[DFT-PBE] Ni3Pd intermetallic [Fm-3m, cubic]: mean atomic volume = 12.2 A^3/atom
[DFT-PBEsol] ZrGeO4 (zirconium germanate) [P-4m2, tetragonal], under 12 GPa: mean atomic volume = 9.9 A^3/atom; vs lab value: ZrGeO4 (I41/a) at ambient pressure: volume = 10.41 Å³/atom (diffraction)
[DFT-PBEsol] ZrNF (zirconium nitride fluoride) [F-43m, cubic], uniaxial strain ∥ [001]: +1%: energy relative to the unstrained structure = 1.258 meV/atom, uniaxial stress (tension positive) = 3.942 GPa
[DFT-PBE] ZnSiN2 (zinc silicon nitride) [P21/c, monoclinic] (remark: doubtful): orientationally averaged effective hole mass (harmonic average) = 1.193 m0
[rVV10] PdTaNbS6, sheet: mean density of states in a window of roughly ±0.2 eV centred on EF = 0.156 states/eV per atom
[DFT-PBE] ordered GeS0.5Se1.5 [C2, monoclinic] (remark: without LO-TO splitting): ω_max(Γ) = 347 cm⁻¹
[DFT-PBEsol] IrCo3 intermetallic [P-6m2, hexagonal], ε_biax = -1% in the (0001) plane: magnetic moment per atom = 1.24 μB/atom
[DFT-PBE] Ba4PbSn5O15 (barium lead tin oxide) [P4/mmm, tetragonal]: orientationally averaged effective hole mass (harmonic average) = 1.665 m0
[RPBE] ordered Rb0.5Li0.5Ti2O4 [F-43m, cubic] (remark: doubtful: it includes the strain energy of another functional's geometry): heat of formation = -2.53 eV/atom
[DFT-r2SCAN] CrN (chromium nitride) [I4/mmm, tetragonal], ε_biax = +2.4% in the (001) plane (remark: doubtful): mean density of states in a window of roughly ±0.4 eV centred on EF = 0.133 states/eV per atom
[DFT-PBE] Ag (silver) [Im-3m, cubic]: mean atomic volume = 18.0 A^3/atom; vs lab value: Ag (Fm-3m): volume = 17.05 Å³/atom (293 K, diffraction)
[DFT-r2SCAN] SnGe2Se3 [P-3m1], +3% biaxial strain in the (0001) plane: calculated bandgap energy = 0.00 eV